| compound | symmetry | system | theory | volume [Å³ per atom] | measured |
|---|---|---|---|---|---|
| LaIO4 | Pc | - | r²SCAN+D4 | 15 | - |
| titanium dinitride (TiN2) | I4/mcm | - | DFT (r2SCAN) | 8 | - |
| YAuGa intermetallic | Pnma | - | DFT (PBE) | 21 | - |
| SrH3F5 | Pcca | - | DFT (r2SCAN) | 11 | - |
| ZnGeCl | P-3m1 | - | r²SCAN+rVV10 | 23 | - |
| sodium calcium antimonide (NaCaSb) | P4/nmm | - | r²SCAN+rVV10 | 34 | - |
| copper gold niobium selenide (Cu2AuNbSe4) | P-42m | - | DFT (r2SCAN) | 24 | - |
| UBaNa2OS4 | P4/mmm | - | DFT (r2SCAN) | 24 | - |
| PtSiS | Pmn21 | - | DFT (r2SCAN) | 17 | - |
| rhenium carbide (Re2C) | P63/mmc | - | DFT (r2SCAN) | 12 | - |
| palladium molybdenum oxide (PdMo2O7) | C2 | - | hybrid DFT (HSE06) | 23 | - |
| 2H-tungsten diselenide | - | - | r²SCAN+rVV10 | 21 | volume = 20.15 Å³/atom (diffraction) |
| rubidium sodium tantalum sulfide (RbNa2TaS4) | I-42m | - | DFT (r2SCAN) | 28 | - |
| GaGeSe | P-3m1 | - | r²SCAN+rVV10 | 24 | - |
| cesium platinum hydride (Cs4PtH4) | I4/mmm | - | DFT (r2SCAN) | 29 | - |
| Cs2HfTe3 | Cmcm | - | r²SCAN+rVV10 | 51 | - |
| yttrium platinum phosphide (YPtP) | P-6m2 | - | DFT (r2SCAN) | 19 | - |
| LaBa4SbTe4 | I4/mmm | - | r²SCAN+rVV10 | 41 | - |
| ordered In0.5Ga0.5S | R3m | - | r²SCAN+rVV10 | 24 | - |
| titanium nitride fluoride (TiNF) | Pbcm | - | DFT (r2SCAN) | 10 | - |
| AuI2Br | P-421m | no spin | r²SCAN+rVV10 | 34 | - |
| ordered HgI0.5Br1.5 | C2 | - | r²SCAN+rVV10 | 35 | - |
| Mg3SnI6Cl2 | P-3m1 | - | r²SCAN+rVV10 | 33 | - |
| ruthenium iridium boride (RuIr3B) | P3m1 | - | DFT (PBEsol) | 12 | - |
| barium manganese cadmium arsenide (Ba2MnCd3As4) | P21/m | - | r²SCAN+rVV10 | 27 | - |
| Ni2Po2I | R-3m | - | DFT (r2SCAN) | 24 | - |
| Sr2As | I4/mmm | - | DFT (r2SCAN) | 33 | - |
| Na2Ti3S6 | R-3 | - | r²SCAN+rVV10 | 19 | - |
| lithium calcium silicate (Li2CaSiO4) | I-42m | - | BEEF-vdW | 11 | volume = 10.33 Å³/atom (diffraction) |
| Na3NXe | Pm-3m | - | r²SCAN+rVV10 | 23 | - |
| technetium osmium iridium carbide (Tc2Os6IrC) | P3m1 | - | DFT (r2SCAN) | 13 | - |
| sodium hafnium zirconium telluride (NaHfZrTe3) | R3m | - | DFT (PBEsol) | 25 | - |